{"formula": "C49 HfGe₂", "case": "under biaxial strain of -4.5% in the (010) plane", "xc": "r2SCAN+SOC", "volume [Å³/atom]": 16.9, "experiment": "unstrained HfGe2 (Cmcm): volume 18.03 Å³/atom (diffraction)"}
{"formula": "rhombohedral CsGeCl₃", "sg": "R3m", "xc": "SOGGA", "volume [Å³/atom]": 29.0}